First-principles data

Within PBEsol, ZnTe [F-43m] is found to have a B0 of 51 GPa. Experiment gives it a bulk modulus of 51 GPa (zincblende). intermetallic Li₂AuIn [F-43m] was studied in PET-OMAD-S (machine-learned potential), where its B0 equals 61 GPa. rubidium potassium bromide (RbKBr₂) [P4/mmm] was studied in PBEsol, where its B0 equals 15 GPa. intermetallic RuCuAl [I4mm] was studied in PBEsol, where its B0 equals 189 GPa. zinc-blende SiGe was studied in PBE, where its B0 equals 74 GPa. antifluorite Li2S [Fm-3m] (-1.2% biaxial strain in the (111) plane) was studied in PBEsol, where its B0 equals 45 GPa. Experiment gives unstrained Li2S (Fm-3m) a bulk modulus of 41 GPa. cadmium sulfide (CdS) [P6₃/mmc] was studied in PBE+D3(BJ), where its B0 equals 76 GPa. When CdS (P63mc) is measured, the bulk modulus is 62 GPa. CrW [Pm-3m] was studied in PET-OMAD-S (machine-learned potential), where its B0 equals 274 GPa.